Computed values

WC predicts that a B1 lead monoselenide(001) slab (18.5 Å thick film) has an ionization potential of 4.51 eV.

rev-vdW-DF2 predicts that the (11-20) surface of Al2CS in R-3m (9.6 Å film) has an ionization potential of 4.75 eV.

PBEsol predicts that the (010) surface of Ga3As2Sb in Cc (10.7 Å film) has an ionization potential of 4.77 eV.

HSE06 predicts that an atomically thin sheet of anhydrous magnesium chloride in Pmma (2L) has an ionization potential of 8.54 eV.

PBEsol predicts that a (001) slab of karrooite (magnesium dititanate) in Cmcm (15.2 Å thick film) has an ionization potential of 6.16 eV.

PBEsol predicts that an atomically thin sheet of Zn3PbSi2Cl18 has an ionization potential of 7.55 eV.

PBEsol predicts that a (100) film of HfO2 (about 9 Å thick) has an ionization potential of 5.03 eV.

PBE gives an atomically thin sheet of gallium monotelluride an ionization potential of 5.08 eV.

PBEsol predicts that an AlBN2(010) slab in Pmc2_1 (5.0 Å thick film) has an ionization potential of 5.22 eV.

PBEsol predicts that a germanium(II) sulfide(11-20) slab in R3m (5.6 Å thick film) has an ionization potential of 4.65 eV. Experiment gives GeS (orthorhombic (GeS-type, Pnma)) an ionisation energy of 5.7 eV (photoemission).

PBEsol gives an atomically thin sheet of Bi4Sb2S9 an ionization potential of 5.98 eV.

r2SCAN gives the (110) surface of zinc-blende CdS in F-43m (10.3 Å film) an ionization potential of 6.21 eV. In experiments on CdS (phase not stated), the ionisation energy is 6.7 eV (single crystal, (110) face, 1x1 surface).